Ga$_{4}$InN$_{5}$ in Cmc2$_{1}$
functional: r²SCAN
lattice thermal conductivity along a at 300 K by the Boltzmann equation in r2SCAN: 53.59 W/(m K)
lattice thermal conductivity along b at 300 K by the Boltzmann equation in r2SCAN: 74.53 W/(m K)
lattice thermal conductivity along c at 300 K by the Boltzmann equation in r2SCAN: 83.35 W/(m K)
free path beyond which half of the heat is carried at 300 K by the Boltzmann equation in r2SCAN: 395.2 nm
mean lattice thermal conductivity with one isotope of each element at 300 K by the Boltzmann equation in r2SCAN: 78.13 W/(m K)
share of the heat-carrying phonons' scattering that is by four-phonon collisions at 300 K by the Boltzmann equation in r2SCAN: 4.0 %
experiment: Ga4InN5 (alloy, P63mc): thermal conductivity = 4.7 W/(m K) (film, doped, 125 nm, along c, 295 K, time-domain thermoreflectance)

BiFeO3 in Cc
functional: a switching path (energies and Berry phases in r2SCAN+U)
ideal switching field: 26.8 MV/cm

Na$_{3}$Ni$_{2}$O$_{6}$Sb in C2/m
functional: HSE06
frequency of the strongest Raman line in HSE06: 641 cm⁻¹
scattering efficiency of the strongest Raman line above 50 cm⁻¹ in HSE06: 127.5 10⁻⁹ per cm and steradian
scattering efficiency of all the Raman lines above 50 cm⁻¹, longitudinal ones aside, in HSE06: 151.2 10⁻⁹ per cm and steradian
share of the strongest Raman line in the spectrum's area, in HSE06: 84 %
highest vibration at Γ, without the longitudinal shift, in HSE06: 641 cm⁻¹

HfS$_{2}$Se in P2$_{1}$/m, temperature: 300
functional: r2SCAN+rVV10
lattice thermal conductivity in its best direction at 300 K by the Boltzmann equation in r2SCAN: 20.51 W/(m K)
mean lattice thermal conductivity with one isotope of each element at 300 K by the Boltzmann equation in r2SCAN: 10.33 W/(m K)
share of the heat-carrying phonons' scattering that is by four-phonon collisions at 300 K by the Boltzmann equation in r2SCAN: 6.9 %
free path beyond which half of the heat is carried at 300 K by the Boltzmann equation in r2SCAN: 75.9 nm
lattice thermal conductivity along a at 300 K by the Boltzmann equation in r2SCAN: 8.49 W/(m K)
lattice thermal conductivity along b at 300 K by the Boltzmann equation in r2SCAN: 20.51 W/(m K)